[rVV10] WMo3O12 (Pm, No. 6), -0.75% uniaxial strain along [100]: unit-cell edge length a = 3.877 angstrom, b-axis length = 3.736 angstrom, c-axis lattice parameter = 14.20 angstrom, calculated density = 5.357 g/cm^3, nearest-neighbor distance averaged over all atoms = 1.785 angstrom, shortest Mo–X distance (X in the first shell) = 1.688 angstrom
[PBEsol] AlCu (Pm-3m, No. 221), on the lattice of TiCu: nearest-neighbor distance averaged over all atoms = 2.629 angstrom, mean distance between the aluminum site and the 8 closest atoms = 2.629 angstrom
[SCAN] anatase titanium dioxide: m_e* = 0.62 m_0 [experiment: electron mass 1 m_e (anatase, smallest effective mass, slightly oxygen-deficient)]
[LDA] TiBiFe2O6 (R3, No. 146), at 6 GPa (remark: not the ground state): calculated E_gap = 0.0 eV
[WC] TiAg (P-6m2, No. 187): DOS near E_F (about ±0.2 eV) = 1.402 states/eV per atom, Fermi velocity averaged over the Fermi surface = 2.542 10⁵ m/s
[PBE] CoNiGe2 (Pmn21, No. 31), +1% biaxial strain in the (001) plane: volume per atom = 14 A^3/atom
[PBE+D3(BJ)] InGaTe2 (R3m): calculated density = 5.625 g/cm^3, nearest-neighbor distance averaged over all atoms = 2.697 angstrom, unit-cell edge length a = 4.196 angstrom, c-axis lattice parameter = 25.54 angstrom, mean distance between the tellurium site and the 3 closest atoms = 2.775 angstrom
[PET-OMat-S (machine-learned potential)] clinoenstatite (MgSiO3) (P21/c), +3.6% uniaxial strain along [100]: volume per atom = 11 A^3/atom [experiment: unstrained MgSiO3 (P21/c): volume 10.41 Å³/atom (diffraction)]
[HSE06] Li3TaSe2Te2 (Cm, No. 8): calculated E_gap = 2.8 eV
[PBEsol] CaSrNF (R3m, No. 160), +1% biaxial strain in the (0001) plane: strain energy per atom = 1.370 meV/atom, average in-plane normal stress (+ tensile, − compressive) = 1.486 GPa
[LDA] Sc2GeSb2Se7 (P-3m1, No. 164), +0.75% biaxial strain in the (0001) plane (remark: doubtful): hole conductivity effective mass (directional harmonic mean) = 0.788 m_0
[TPSS] Si3Sb4 (P63/m, No. 176) (remark: doubtful): DOS near E_F (about ±0.4 eV) = 0.268 states/eV per atom
[PET-OMat-S (machine-learned potential)] Al2TaNbN4O2 (P1), -0.8% uniaxial strain along [100]: strain energy per atom = 0.316 meV/atom, axial stress under uniaxial loading (tensile positive) = -0.755 GPa
[LDA] ZnSnO2 (P21/m, No. 11): hole conductivity effective mass (directional harmonic mean) = 1.037 m_0
[PW91] α-GeTe (R3m) (remark: without LO-TO splitting): top zone-centre optical mode = 138 1/cm [experiment: highest zone-centre phonon 127 cm⁻¹ (rhombohedral ferroelectric, Raman scattering)]
[PW91] marcasite-type ruthenium diantimonide (Pnnm, No. 58), +1.2% biaxial strain in the (001) plane (remark: doubtful: the gap is so narrow that the bands may be crossed or inverted): calculated direct band gap = 0.476 eV [experiment: unstrained RuSb2 (orthorhombic marcasite-type, Pnnm): smallest direct gap 0.79 eV (single crystal, along c, infrared reflectivity)]
[GFN1-xTB (tight binding)] In3GaN4 (P-43m, No. 215), +1.5% biaxial strain in the (001) plane, other dimensions held: strain energy per atom = 3.942 meV/atom, average in-plane normal stress (+ tensile, − compressive) = 2.537 GPa
[PBEsol] Ga4NPAs2 (Ama2): volume per atom = 19 A^3/atom
[PBEsol] Fe3GaO6 (R3, No. 146), +1% biaxial strain in the (0001) plane, other dimensions held: maximum spin magnetic moment on a single atom = 4.004 μ_B
[GW (G₀W₀@PBE)] rhombohedral KNbO3 (R3m), at 2 GPa: calculated E_gap = 3.3 eV
[PBE] RuNiGaAl (P4mm): DOS near E_F (about ±0.2 eV) = 0.345 states/eV per atom, Fermi velocity averaged over the Fermi surface = 5.315 10⁵ m/s
[HSE06@PBE] Ge2N2O (Cmc21, No. 36): calculated direct band gap = 3.995 eV
[rVV10] GeBiSb3S7 (P3m1): calculated density = 4.864 g/cm^3, nearest-neighbor distance averaged over all atoms = 2.751 angstrom, unit-cell edge length a = 3.982 angstrom, c-axis lattice parameter = 21.66 angstrom, average first-shell bond length around the S site = 2.828 angstrom
[PET-OMat-S (machine-learned potential)] Ga3Al2Sb5 (R3m, No. 160): volume per atom = 30 A^3/atom
[PBE] Cr2CoGa (Fm-3m, No. 225) (remark: doubtful): magnetic moment = 1.4 μB per atom
[PET-OMat-S (machine-learned potential)] Nb3Si (Pm-3n, No. 223), on the lattice of Mo3Si: longitudinal wave speed c_L in a polycrystal = 7.471 km s⁻¹, isotropic aggregate V_S = 3.735 km s⁻¹, Θ_D (elastic) = 508.8 K [experiment: unstrained Nb3Si (A15, Pm-3n): Debye temperature 310 K]
[HSE06] AlGaN2 (P3m1, No. 156): calculated E_gap = 4.0 eV
[r2SCAN] silver(II) oxide (P42/mmc, No. 131), +1.5% biaxial strain in the (001) plane: DOS near E_F (about ±0.2 eV) = 0.421 states/eV per atom, Fermi velocity averaged over the Fermi surface = 3.700 10⁵ m/s, strain energy per atom = 1.946 meV/atom, average in-plane normal stress (+ tensile, − compressive) = 1.675 GPa
[PBE+D3(BJ)] AlB3N4 (Imm2), at 1.5 GPa: maximum first-shell bond length around boron = 1.566 angstrom, change in cell volume = -4.376 %
[PBEsol] LaRu3Si2 (P6/mmm, No. 191), -1.6% biaxial strain in the (0001) plane: DOS near E_F (about ±0.2 eV) = 0.949 states/eV per atom, strain energy per atom = 6.659 meV/atom, average in-plane normal stress (+ tensile, − compressive) = -3.812 GPa
[PET-OMAD-S+D3(BJ) (machine-learned potential)] ZrPtS4 (P2/m, No. 10): lowest zone-centre optic mode frequency (negative when imaginary) = -94.59 1/cm
[rev-vdW-DF2] WMo3Se5Te3 (P3m1): unit-cell edge length a = 3.389 angstrom, c-axis lattice parameter = 26.82 angstrom, calculated density = 7.775 g/cm^3, nearest-neighbor distance averaged over all atoms = 2.595 angstrom